sillenite Bi12GeO20 | r2SCAN+rVV10 | mean atomic volume: 15.7 Å^3/atom; vs expt.: volume = 15.82 Å³/atom (diffraction)
HfN3ZnZr [R3m] | r2SCAN | ρ_calc: 8.63 g cm⁻³ | formation energy with respect to competing phases: 99 meV per atom | cohesion energy: 6.02 eV per atom | density of states at the Fermi level: 0.14 per eV per atom
TlErZnS3 [Cmcm] | HSE06 (remark: 4f levels left out) | calculated bandgap energy: 3.07 eV
α-lead dioxide [Pbcn] | HSE06 | calculated bandgap energy: 0.29 eV; vs expt.: PbO2 (β, P42/mnm): optical gap = 1.7 eV
BaZrTi5O3N5 [I4/mmm] | r2SCAN | ρ_calc: 5.60 g cm⁻³ | formation energy with respect to competing phases: 71 meV per atom | cohesion energy: 6.66 eV per atom | density of states at the Fermi level: 0.24 per eV per atom
LaO4Sr [Cm] | r2SCAN | calculated bandgap energy: 0.29 eV
weberite-type La3NbO7 [Pnma] | an optimally tuned hybrid with spin-orbit coupling | calculated bandgap energy: 5.22 eV; vs expt.: La3NbO7 (phase not stated): band gap = 3.9 eV (powder)
AgNbNi(001) surface [P4/nmm], nonmagnetic calculation | r2SCAN | vacuum work function: 4.56 eV
BaC8F3K19N16O(40-1) surface [Cm] | r2SCAN+rVV10 | surface energy γ: 0.38 J/m2
Ga4Hg4InKS6Se6 [P1] | DD-r2SCANH with spin-orbit coupling | bandgap difference (lowest direct − fundamental, DD-r2SCANH): 0.00 eV
Hf4AsN4Te [P-6m2], (0001) surface | r2SCAN | vacuum work function: 5.47 eV
GeLa17ScSi18Zn17 [Pmm2] | r2SCAN | formation energy: -0.71 eV per atom
IInSn2Te2(110) surface [Cmcm] | r2SCAN+rVV10 | surface energy γ: 0.32 J/m2
Re3Ge7 [Cmcm] | r2SCAN | magnetic moment per atom: 0.00 μ_B/atom
CuHgTi2(100) surface [P4/nmm], slab: large | r2SCAN | fluorine adsorption energy calculated with the r²SCAN functional: -3.01 eV
Cs2LiY4CuTa8O28 [P2] | HSE06 | formation energy: -2.98 eV per atom
Mo5Os4Ir15 [C2/m], (001) surface | RPBE | DFT-RPBE adsorption energy E_ads of N: -0.22 eV | DFT-RPBE adsorption energy E_ads of O: 0.50 eV | ΔE_N* − ΔE_O* (RPBE): -0.73 eV
Hf2S6Th [P-31m] | DD-RSH-CAM with spin-orbit coupling | calculated bandgap energy: 2.82 eV
BRh3Sn2(20-21) surface [P6/mmm] | PBEsol | vacuum work function: 4.62 eV
Ba2Si2Te [Fd-3m] | r2SCAN | ρ_calc: 3.66 g cm⁻³ | formation energy with respect to competing phases: 247 meV per atom | cohesion energy: 4.01 eV per atom
N2TaTi [R-3m] | revTPSS | magnetic moment per atom: 0.00 μ_B/atom
BiS2 (bismuth disulfide) [C2/m] | r2SCAN+rVV10 | magnetic moment per atom: 0.00 μ_B/atom
CsLa2AgTe4 [P21/c] | HSE06 | calculated minimum direct band gap: 2.03 eV | calculated energy gap including spin-orbit interaction: 1.71 eV
Zn4Ga7O4N7HF [Pmn21] | HSE06+D3 | calculated bandgap energy: 2.48 eV